formula  symmetry  system  functional  result  lab value
tetragonal ordered Hf$_3$Sn$_{0.125}$Ge$_{0.875}$O$_8$  P-42m, tetragonal  -  r2SCAN  formation enthalpy -3.3 eV atom⁻¹  -
trigonal MoSeS  P-3m1, trigonal  -  HSE06  theoretical E$_{gap}$ 1.2 eV  MoSeS (P3m1): optical gap = 1.68 eV (film, 1 layer, photoluminescence)
monoclinic Lu$_2$Mo$_4$O$_{15}$  P2$_1$/c, monoclinic  (100) surface  r2SCAN  r2SCAN-calculated energy of nondissociative adsorption of H$_2$ -0.12 eV  -
CaCoAsH  P4/nmm  (101) surface  r2SCAN  surface energy 1.0 J/m^2  -
triclinic KAg$_{15}$Ga$_{16}$Se$_{24}$S$_8$  P1, triclinic  -  HSE06  theoretical fundamental gap including spin–orbit effects 1.60 eV; theoretical density 5.21 g/cm^3; formation energy ΔE$_{cp}$ relative to the most competing phases 17 meV atom⁻¹  -
monoclinic GeSiS$_3$  P2$_1$/c, monoclinic  -  r2SCAN  theoretical density 2.66 g/cm^3; formation energy ΔE$_{cp}$ relative to the most competing phases 29 meV atom⁻¹; cohesive energy of the solid 4.01 eV atom⁻¹  -
monoclinic AgAuS  P2$_1$/m, monoclinic  -  r2SCAN  shear modulus 11 GPa; elastic modulus (E) 30 GPa  -
HfMoN  P4/nmm  -  r2SCAN+rVV10  net magnetization 0.0 Bohr magnetons per atom  -
orthorhombic Fe$_5$Ir$_3$  Cmmm, orthorhombic  (001) surface  r2SCAN  E$_{ad}$ of O using r²SCAN -0.83 eV; E$_{ad}$ of N using r²SCAN -0.68 eV; E$_{ads}$(N) − E$_{ads}$(O) (r2SCAN) 0.151 eV  -
rhombohedral Sb$_2$SiSe$_4$  R3m, rhombohedral  -  vdW-DF-cx  theoretical density 5.70 g/cm^3; formation energy ΔE$_{cp}$ relative to the most competing phases 117 meV atom⁻¹  -
trigonal Rb$_2$Cd$_3$SnP$_4$  P-3m1, trigonal  -  HSE06+D3  average volume per atom 26 Å³/atom  -
FeNbSe3  P21/m  -  r2SCAN+rVV10  max. atomic moment 2.81 μB; J$_s$ 0.00 T; absolute spin polarisation at the Fermi level 0.00 %; energetic preference for ferromagnetism over the lowest-lying alternative ordering -157 meV per magnetic atom  -
mcbirneyite (Cu$_3$V$_2$O$_8$)  -  -  r2SCAN+U+rVV10  theoretical E$_{gap}$ 1.8 eV  band gap = 2.18 eV (powder, diffuse reflectance)
monoclinic Na$_2$MgGeO$_4$  Pc, monoclinic  -  DD-r2SCANH with spin-orbit coupling  theoretical E$_{gap}$ 7.5 eV  -
cubic Ba$_2$CaWO$_6$  Fm-3m, cubic  -  r2SCAN  formation enthalpy -3.1 eV atom⁻¹  -
orthorhombic Ti$_3$Si$_4$  Cmcm, orthorhombic  -  r2SCAN  formation enthalpy -0.6 eV atom⁻¹  -